r2SCAN meta-GGA predicts that Mg3TiAu4 (space group Pmmm) has a density of states at the Fermi level of 0.38 per eV per atom. r2SCAN meta-GGA gives Ni9InAl2 (space group P4/mmm) a Bader volume averaged over Ni sites of 12.7 Å^3, a Bader volume averaged over In sites of 13.8 Å^3 and a Bader volume averaged over Al sites of 5.1 Å^3. r2SCAN+U+rVV10 predicts that MgFe2I8 (space group C2/m) has a mean atoms-in-molecules (AIM) charge on Mg of 1.68 e, a mean atoms-in-molecules (AIM) charge on Fe of 1.14 e and a mean atoms-in-molecules (AIM) charge on I of -0.49 e. HSE06 hybrid DFT gives C4H8Cl3MoO2 (space group P-1) a computed minimum direct energy gap of 2.88 eV. r2SCAN meta-GGA predicts that CaLaRh2In4 (space group Amm2) has a Ca-3d N(EF) per eV per Ca atom of 0.23, a La-5d N(EF) per eV per La atom of 0.47, a La-4f N(EF) per eV per La atom of 0.060, a Rh-4d N(EF) per eV per Rh atom of 0.36, an In-5s N(EF) per eV per In atom of 0.056 and an In-5p N(EF) per eV per In atom of 0.31. r2SCAN meta-GGA predicts that La2Ir4InAs3 (space group P-4m2) has a real relative permittivity (n² − k²) at 633 nm of 6.4 and an Im(ε) at 633 nm of 18. r2SCAN+rVV10 shifted to the HSE06 gap gives Na2Ca3Br8 (space group C2/m) a refractive index extrapolated to infinite wavelength of 1.73, an electronic part of the relative permittivity (εel) of 3.00, an index of refraction at 589 nm of 1.76, a Δn (long-wavelength limit) of 0.011, a double refraction for 589 nm light of 0.012 and a reciprocal dispersive power of 34. r2SCAN meta-GGA predicts that Y5Os2O12 (space group C2/m) has an electron mass 2° off the a-axis of 4.3 m_e, a me*[010] of 16 m_e and an electron effective mass along a direction 2° from the reciprocal axis c* of 22 m_e. r2SCAN meta-GGA gives Y3ZrIr8 (space group R3m) an Im ε_inter at ħω = 0.5 eV of 85, an Im ε_inter at ħω = 0.75 eV of 75, an Im ε_inter at ħω = 1 eV of 62, an Im ε_inter at ħω = 1.25 eV of 45, an Im ε_inter at ħω = 1.5 eV of 36 and an Im ε_inter at ħω = 2 eV of 41. r2SCAN meta-GGA gives Tl2BeSnF6 (space group P1) an energy above the convex hull of 38 meV atom⁻¹, a cohesive energy per atom of 4.19 eV/atom, a mass density of 6.02 g/cm^3 and a formation energy per atom including spin-orbit coupling of -2.497 eV/atom. r2SCAN+rVV10 predicts that Cs2Mo2O7 (space group C2/m) has an energy above the convex hull of 71 meV atom⁻¹, a cohesive energy per atom of 5.26 eV/atom and a mass density of 3.91 g/cm^3. r2SCAN meta-GGA predicts that CaIr3Ga2 (space group P6/mmm) has a number of 5d electrons per iridium atom in filled states of 8.2, a barycentre of the filled part of the Ir 5d band referenced to the Fermi energy of -2.53 eV, a number of 4s electrons per gallium atom in filled states of 1.2, a barycentre of the filled part of the Ga 4s band referenced to the Fermi energy of -7.38 eV, a number of 4p electrons per gallium atom in filled states of 2.3 and a barycentre of the filled part of the Ga 4p band referenced to the Fermi energy of -3.92 eV. r2SCAN meta-GGA gives Rb3La2InO6 (space group C2/m) a formation enthalpy of -2.41 eV/atom. r2SCAN meta-GGA predicts that Hf2PdPt (space group Amm2) has a shortest Hf–Pt bond length of 2.75 Å and a shortest Hf–Pd bond length of 2.76 Å. r2SCAN+U+rVV10 predicts that (NH4)2VO(P2O7) (space group P4bm) has a shortest N–H bond length of 1.02 Å, a shortest P–O bond length of 1.50 Å and a shortest V–O bond length of 1.59 Å. Measurements on La3PI3 (I4132) find a volume of 34.27 Å³/atom (diffraction). r2SCAN+rVV10 predicts that La3PI3 (space group I4132) has a volume of 34.5 Å³/atom.